How well do first-principles methods describe Gd6FeBi2 (P-62m)?

Volume. Experiment gives 28.26 Å³/atom (135 K, diffraction), 28.45 Å³/atom (270 K, diffraction) and 28.42 Å³/atom (230 K, diffraction). Calculations give 28.56 Å³/atom with r²SCAN+rVV10 and 29.08 Å³/atom with r2SCAN.